First-principles data

According to PBEsol, VCr7 [I4/mmm] has a theoretical VBM–CBM gap of 0.00 eV.

According to MS-PBEl, tetragonal IrCuPt4 [I422, #97] (with the lattice vectors of IrCuAl4) has a theoretical VBM–CBM gap of 0.00 eV.

According to r2SCAN, orthorhombic TiNbRu3Ga [Amm2, #38] ([001] axis strained uniaxially by -1.5%) has a theoretical VBM–CBM gap of 0.00 eV.

At the DD-RSH-CAM level, monoclinic In2SSe2 [C2/m, #12] shows a theoretical VBM–CBM gap of 1.38 eV.

According to PBEsol, orthorhombic AgAlS2 [Pna21, #33] (at 4 GPa) has a theoretical VBM–CBM gap of 2.13 eV. Measurements on AgAlS2 (I-42d) at ambient pressure find a band gap of 3.13 eV (single crystal, room-temperature gap).

According to PBEsol, CsK2TlF4 [Cm] has a theoretical VBM–CBM gap of 3.71 eV.

According to HSE06, trigonal Ti2W [P-3m1, #164] has a theoretical VBM–CBM gap of 0.00 eV.

At the SOGGA11-X level, monoclinic CaH4O2BrCl [Cm, #8] shows a theoretical VBM–CBM gap of 7.68 eV.

According to HSE06, cubic ZrNi4Ag [F-43m, #216] ((001)-plane biaxial strain: +1.2%) has a theoretical VBM–CBM gap of 0.00 eV.

At the r2SCAN+SOC level, tetragonal AgTlS2 [P-4m2, #115] (remark: doubtful: so small a gap may close between the k-points) shows a theoretical VBM–CBM gap of 0.02 eV. As measured, AgTlS2 (phase not stated) has a band gap of 1.1 eV.

At the HSE06 level, rhombohedral ordered Ga0.5Al0.5N [R-3m, #166] shows a theoretical VBM–CBM gap of 3.42 eV.

At the r2SCANh level, Al3PSb2 [I-4m2] (-0.5% biaxial strain in the (110) plane) shows a theoretical VBM–CBM gap of 1.61 eV.

At the GW (G₀W₀@r2SCAN) level, monoclinic SrSnSb2O8 [C2/m, #12] shows a theoretical VBM–CBM gap of 3.86 eV.

According to HSE06, tetragonal Cd3SnSe4 [I-42m, #121] has a theoretical VBM–CBM gap of 1.59 eV.

At the HSE06 level, tetragonal LaScCu2O2Te2 [P4mm, #99] shows a theoretical VBM–CBM gap of 1.08 eV.

According to HISS, hexagonal Cu2AsTe [P-6m2, #187] (with the lattice vectors of Pd2AsTe) has a theoretical VBM–CBM gap of 0.00 eV.

According to DD-RSH-CAM, PbB2HfO6 [R-3] has a theoretical VBM–CBM gap of 6.94 eV.

At the PBEsol level, monoclinic BiSbTe3 [P21/m, #11] shows a theoretical VBM–CBM gap of 0.46 eV.

According to rev-vdW-DF2, orthorhombic Cd2SnO4 [Pbam, #55] ((100) biaxial strain, ε∥ = +2.4%, ε⊥ = 0) has a theoretical VBM–CBM gap of 0.42 eV.

At the r2SCAN level, rhombohedral PbMgC2O6 [R-3, #148] (with the lattice vectors of BaMgC2O6) shows a theoretical VBM–CBM gap of 4.65 eV.

At the r2SCAN+D3(BJ) level, trigonal Be3Zn3S5Se [P3m1, #156] ((0001)-plane biaxial strain: -2%) shows a theoretical VBM–CBM gap of 2.25 eV.

According to PBEsol+D3(BJ), orthorhombic ordered In0.8Ga0.2Sb [Imm2, #44] ((001)-plane biaxial strain: -2.4%) has a theoretical VBM–CBM gap of 0.00 eV. In experiments on unstrained In0.8Ga0.2Sb (alloy, F-43m), the band gap is 0.23 eV (polycrystal, 300 K, electrical and optical).

At the HLE17 level, orthorhombic Ga2STe2 [Imm2, #44] (at 6 GPa) shows a theoretical VBM–CBM gap of 1.56 eV.

At the DSH level, LiIrSe2 [P-3m1] shows a theoretical VBM–CBM gap of 1.72 eV.

According to HSE06, hexagonal ScCdGa [P-6m2, #187] has a theoretical VBM–CBM gap of 0.00 eV.

At the mBJ level, Mg3BN3 [P4/mmm] (+1.6% biaxial strain in the (001) plane) shows a theoretical VBM–CBM gap of 1.05 eV.

At the HSE06 level, orthorhombic In2SnTeO8 [Cmmm, #65] (at 2 GPa) shows a theoretical VBM–CBM gap of 2.66 eV.

At the HISS level, monoclinic Sr4As2ClBr [P2/m, #10] ((100)-plane biaxial strain: +1%) shows a theoretical VBM–CBM gap of 2.26 eV.

At the PBEsol level, PtS [P42/mmc] (-4.5% biaxial strain in the (100) plane, other dimensions held) shows a theoretical VBM–CBM gap of 0.53 eV. Experiment gives unstrained PtS (P42/mmc) a band gap of 0.64 eV (thermal gap).

According to mTASK, monoclinic Na2MgZrSe4 [P2/m, #10] ((010)-plane biaxial strain: -0.5%) has a theoretical VBM–CBM gap of 1.70 eV.

At the r2SCAN level, triclinic RbTlIn2Se2 [P-1, #2] shows a theoretical VBM–CBM gap of 0.00 eV.

At the HSE06 level, monoclinic Li3H3N2 [Pm, #6] shows a theoretical VBM–CBM gap of 3.33 eV.